Calculated properties

PbTiO₃ in Fd3̄m / r2SCAN+U / shear modulus μ: 60 GPa / elastic modulus (E): 158 GPa [measured: PbTiO3 (P4mm): Young's modulus = 81 GPa (298 K)]
InV3O9 in P-6c2 / DFT-r2SCAN / volume: 19.0 Å^3/atom
Pb₃O₄ in Pbam, (110) face / DFT-r2SCAN / ionization potential: 5.51 eV
Sc2FeRu2Al in Cmcm, (110) surface / DFT-r2SCAN / work function φ: 3.70 eV
Mg3ZnSb2N6 in P21, (001) surface / r2SCAN+rVV10 / ionization potential: 5.38 eV
PaCo2Zn in Fm-3m / DFT-r2SCAN / calculated band gap: 0.00 eV
melilite-type Ba₂MgGe₂O₇, (001) face / r2SCAN+rVV10 / surface energy γ: 1.04 J/m²
La3Ru2Zn2P in I4/mmm / DFT-PBEsol / theoretical density: 7.44 g/cm³ / energy relative to the most stable decomposition products: 130 meV/atom / DOS(EF): 0.58 per eV per atom
LiCr₂N₃ in P3̄m1, neutral N vacancy / DFT-r2SCAN / change in net spin moment caused by a single vacancy: 0.73 μB
YBiAl2O6 in R3 / DFT-r2SCAN / shear modulus μ: 107 GPa / elastic modulus (E): 265 GPa
Sr₂Si₅N₈ in Cc / an estimate of Ce³⁺'s light (r2SCAN+U ΔSCF and a learned potential's force constants) / Ce(III) luminescence Stokes shift (est.): 0.33 eV / predicted full width at half maximum of each of the two Ce³⁺ emission sub-bands at 300 K: 233 meV
CuIr₂O₆ in P321 / DFT-r2SCAN / net magnetization: 0.26 μB per atom
delafossite PrCuO₂ / DFT-r2SCAN (remark: 4f levels left out) / calculated band gap: 2.61 eV
La₃CuSnSe₇ in P6₃ / r2SCAN+rVV10 / E_form: -1.65 eV per atom
Cd3ZnP8 in P21 / DFT-HSE06 / calculated minimum direct energy gap: 2.23 eV
Sn₄Nb₈W₅O₃₉ in P4, (100) face / DFT-r2SCAN (remark: perhaps lowered by a distortion) / surface energy γ: 0.81 J/m²
AlP in P3̄m1 / r2SCAN+rVV10 / shear modulus μ: 22 GPa / elastic modulus (E): 56 GPa
InTe in P6₃/mmc / DFT-r2SCAN / bulk modulus: 15 GPa [measured: InTe (I4/mcm): bulk modulus = 28.7 GPa (high-pressure diffraction)]
Ti₃CO in C2/c / DFT-r2SCAN / net magnetization: 0.00 μB per atom
TiGaGe in P4/nmm / DFT-r2SCAN / bulk modulus: 101 GPa
HfSi₂P₄ in R3m / DFT-r2SCAN / theoretical density: 4.06 g/cm³ / cohesive energy per atom: 4.63 eV per atom
MnTiN2 in P4/nmm, (001) surface, slab: large / RPBE / ΔE_H (RPBE): 0.07 eV / energy of adsorption of OH (GGA-RPBE): 0.29 eV / E_ads(H) − E_ads(OH) (RPBE): -0.22 eV
GaAlS₃ in P3̄m1 / r2SCAN+rVV10 / shear modulus μ: 24 GPa / elastic modulus (E): 61 GPa
SrNdGaO₄ in Pnma / DFT-r2SCAN (remark: 4f levels left out) / calculated band gap: 3.80 eV